formula, space group, case, theory, remark, volume [Å³ per atom], measured
C14H10Br2, P21/c, under 1.5 GPa, rVV10, -, 10.2, "C14H10Br2 (P21/c) at ambient pressure: volume 11.83 Å³/atom (293 K, diffraction)"
AgNiS2, P63/mmc, +1.5% biaxial strain parallel to (0001), r2SCAN, -, 17.9, -
ScNiBi2, P4/nmm, at 0.5 GPa, PET-OMat-S (machine-learned potential), -, 22.4, -
SbAl2B2As5, R3m, -, PBEsol, -, 20.2, -
Zn4Pb3Se3Te4, R3m, -, r2SCAN, -, 31.9, -
Cd4MgHgBe2Te8, Imm2, -, PET-OMat-S (machine-learned potential), -, 32.4, -
PuSi2, P6/mmm, -, PBEsol, not the ground state, 17.8, PuSi2 (I41/amd): volume 17.99 Å³/atom (diffraction)
Mo4Ag, I4/m, -, PBEsol, -, 15.6, -